Computed values

Compound, Space group, experiment, Method, Remark, Result
BNa3P2, P21/c, -, HSE, -, calculated lowest direct bandgap 2.78 eV
IMnSbSe2, C2/m, -, HSE, -, calculated lowest direct bandgap 1.91 eV
Er3GaS6, Cmc21, "band gap = 3.08 eV (powder, optical absorption edge)", HSE, 4f levels left out, calculated lowest direct bandgap 3.10 eV
HfSeS2, Pm, -, HSE, -, calculated lowest direct bandgap 1.39 eV
Ho2O2Te, I4/mmm, -, r²SCAN, 4f levels left out, calculated lowest direct bandgap 2.70 eV
BH4Tl, P42/nmc, -, HSE, -, calculated lowest direct bandgap 4.57 eV
antifluorite Li2Te, -, -, HSE, -, calculated lowest direct bandgap 4.05 eV
AsIn2P, P3m1, -, HSE06+D3, -, calculated lowest direct bandgap 0.97 eV; ρ 5.35 g cm⁻³; decomposition energy (negative if stable) 14 meV atom⁻¹
FLiO5V2, Cm, -, HSE, -, calculated lowest direct bandgap 3.68 eV
AgBiK2, Cmcm, -, HSE, -, calculated lowest direct bandgap 1.65 eV
wurtz-kesterite Cu2S4SnZn, -, -, HSE, -, calculated lowest direct bandgap 1.34 eV; calculated band-gap energy (incl. SOC) 1.34 eV
CsF2K, Fm-3m, -, r2SCAN+rVV10, -, calculated lowest direct bandgap 7.36 eV